{"formula": "CsLiMgH4", "sg": "P4/nmm", "xc": "r2SCAN meta-GGA", "atomic volume [Å3/atom]": 14.9}
{"formula": "hexagonal ScV₂Re₃C₄ (scandium vanadium rhenium carbide)", "sg": "P6₃/mmc, #194", "xc": "r2SCAN meta-GGA", "atomic volume [Å3/atom]": 10.9}
{"formula": "ZnNi2ZrO5", "sg": "Cmcm", "xc": "r²SCAN+U", "atomic volume [Å3/atom]": 10.8}
{"formula": "orthorhombic MnFeB₂ (manganese iron boride)", "sg": "Amm2, #38", "xc": "r2SCAN meta-GGA", "atomic volume [Å3/atom]": 8.3}
{"formula": "cubic CoPt₂Te₄ (cobalt platinum telluride)", "sg": "Fd3̄m, #227", "xc": "vdW-DF-cx", "atomic volume [Å3/atom]": 23.2}
{"formula": "orthorhombic Fe₂SrSiO₅", "sg": "P2₁2₁2₁, #19", "xc": "r²SCAN+U", "atomic volume [Å3/atom]": 13.1}
{"formula": "monoclinic SmAgUO₅ (samarium silver uranium oxide)", "sg": "C2/m, #12", "xc": "r2SCAN meta-GGA", "atomic volume [Å3/atom]": 14.2}
{"formula": "monoclinic Y₅C₃P", "sg": "Cm, #8", "xc": "r2SCAN meta-GGA", "atomic volume [Å3/atom]": 21.7}
{"formula": "trigonal Ti₆CO₂", "sg": "P3̄1m, #162", "xc": "r2SCAN meta-GGA", "atomic volume [Å3/atom]": 12.4}
{"formula": "triclinic BiSc₂Se₅ (bismuth scandium selenide)", "sg": "P1̄, #2", "xc": "r²SCAN+rVV10", "atomic volume [Å3/atom]": 26.0}
{"formula": "monoclinic Ca₃Zn₂O₅ (calcium zinc oxide)", "sg": "P2₁/m, #11", "xc": "r2SCAN meta-GGA", "atomic volume [Å3/atom]": 13.3}
{"formula": "tetragonal Y₄CN₂", "sg": "P4₁22, #91", "xc": "r²SCAN+rVV10", "atomic volume [Å3/atom]": 17.9}
{"formula": "tetragonal Tl₄SnS₃ (thallium tin sulfide)", "sg": "P4/ncc, #130", "expt.": "volume 27.26 Å³/atom (diffraction)", "xc": "r²SCAN+rVV10", "atomic volume [Å3/atom]": 27.1}
{"formula": "orthorhombic Ta-Sn compound TaSn", "sg": "Pmmm, #47", "xc": "r2SCAN meta-GGA", "atomic volume [Å3/atom]": 20.4}
{"formula": "monoclinic MnZr₃N₅ (manganese zirconium nitride)", "sg": "C2/m, #12", "xc": "r²SCAN+rVV10", "atomic volume [Å3/atom]": 11.5}
{"formula": "tetragonal BaCu₃NbO₅ (barium copper niobium oxide)", "sg": "I4mm, #107", "xc": "r2SCAN meta-GGA", "atomic volume [Å3/atom]": 16.3}